Simulation summary

Crystal; Space group; Case; Method; Remark; Result; expt.
Ag1 Cu1 In1; Imm2, No. 44; -; DFT-PBEsol; doubtful; "lattice constant b 3.296 Å; lattice constant c 9.221 Å"; -
marcasite-type RuAs2; Pnnm; -; PET-MAD-S 1.6 (machine-learned potential); -; volume 16.9 Å³/atom; volume 16.61 Å³/atom (diffraction)
In1 N4 Sc2 Y1; Pmm2, No. 25; -2% equibiaxial strain in (001); DFT-HSE06; -; computed band gap 1.69 eV; -
ordered Sn₁.₂₅Si₀.₇₅C; Pm, No. 6; -; PET-OMat-S (machine-learned potential); -; formation energy 0.59 eV/atom; -